rVV10 run on C4H10N4Se2 (space group P-1), at 4 GPa finished: average volume per atom = 9 Å³/atom
CAM-B3LYP run on Sr3SiS (space group Pm-3m) finished: average volume per atom = 35 Å³/atom
r²SCAN+D3(BJ) run on CI3F (space group Pnma), pressurized to 6 GPa finished: average volume per atom = 25 Å³/atom
r2SCAN run on CaV2In4 (space group I4/mmm) (remark: not the ground state) finished: average volume per atom = 22 Å³/atom
r2SCAN run on MoWO6 (space group P4mm) finished: average volume per atom = 14 Å³/atom
PET-OMAD-S (machine-learned potential) run on Cu6SnWSe8 (space group F-43m) finished: average volume per atom = 22 Å³/atom
rVV10 run on C9H8BrNO2 (space group P-1) finished: average volume per atom = 10 Å³/atom [measured: volume = 11.08 Å³/atom (296 K, diffraction)]
r2SCAN run on ZnAl3AsTe4 (space group P1) finished: average volume per atom = 29 Å³/atom
Stillinger-Weber (force field) run on CdSe (space group P42/mnm) finished: average volume per atom = 30 Å³/atom [measured: CdSe (P63mc): volume = 28.05 Å³/atom (diffraction)]
vdW-DF3-opt2 run on θ-TaN (space group P-6m2), (10-10) biaxial strain, ε = -2.4% finished: average volume per atom = 10 Å³/atom [measured: unstrained TaN (P-6m2): volume = 10.78 Å³/atom (diffraction)]
PBEsol run on Al3Mo2Cu (space group P4/mmm), (001) biaxial strain, ε = +2% finished: average volume per atom = 15 Å³/atom
WC run on PtCu6 (space group R-3) finished: average volume per atom = 12 Å³/atom
PET-MAD-S 1.6+D3(BJ) (machine-learned potential) run on Sr8SnPbO12 (space group R-3), under uniaxial strain of +2% in the [11-20] direction finished: average volume per atom = 16 Å³/atom
SCAN0 run on GaAsO4 (space group C2221) finished: average volume per atom = 15 Å³/atom [measured: GaAsO4 (P3121): volume = 13.61 Å³/atom (173 K, diffraction)]
r²SCAN+D3(BJ) run on C34H44 (space group P-1), at 1.5 GPa finished: average volume per atom = 7 Å³/atom [measured: C34H44 (P-1) at ambient pressure: volume = 8.63 Å³/atom (223 K, diffraction)]
r2SCAN run on YLu2Sc3Pd6 (space group Immm), under uniaxial strain of +0.5% in the [001] direction finished: average volume per atom = 19 Å³/atom
PBEsol run on In3Al2P5 (space group C2/m), (001) biaxial strain, ε = +1.2% finished: average volume per atom = 19 Å³/atom
PBEsol run on Ni5PtSi3 (space group Amm2) (remark: doubtful: it relaxed to a cell whose proportions differ from the given one's by over 8%) finished: average volume per atom = 12 Å³/atom
SevenNet-0 (machine-learned potential) run on BeHg3STe3 (space group R3m) finished: average volume per atom = 30 Å³/atom
HSE06 run on Mg3Zn3S5Se (space group P1), under uniaxial strain of +2.4% in the [100] direction finished: average volume per atom = 22 Å³/atom
r2SCAN run on TiMoCo3Al3 (space group P-4m2) finished: average volume per atom = 13 Å³/atom
r²SCAN+rVV10 run on V2MoTe6 (space group P-1) (remark: doubtful) finished: average volume per atom = 26 Å³/atom
r2SCAN run on Zr5S4 (space group I4/m) finished: average volume per atom = 21 Å³/atom
r2SCAN run on Cs5AuO2S (space group P4/mmm) finished: average volume per atom = 37 Å³/atom
PET-MAD-S 1.6 (machine-learned potential) run on K2TaBr6 (space group Fm-3m), (001) biaxial strain, ε = -1.5% finished: average volume per atom = 31 Å³/atom
MACE-MPA-0 (machine-learned potential) run on Mn2CuCoSe4 (space group P-42m) finished: average volume per atom = 23 Å³/atom
HSE06 run on Sc3Fe2Au (space group P4/mmm) finished: average volume per atom = 16 Å³/atom
r2SCAN run on Ca6Si2NF (space group Fm-3m) finished: average volume per atom = 22 Å³/atom
PBEsol run on Ta6W5Nb (space group Immm), -1.5% biaxial strain in the (001) plane finished: average volume per atom = 16 Å³/atom
PBEsol run on C2Si3 (space group Imma), pressurized to 4.5 GPa finished: average volume per atom = 12 Å³/atom
LDA run on CdPb4Se5 (space group I4/mmm) finished: average volume per atom = 26 Å³/atom
MACE-MPA-0 (machine-learned potential) run on VGe2 (space group P6222), -2% biaxial strain in the (0001) plane finished: average volume per atom = 14 Å³/atom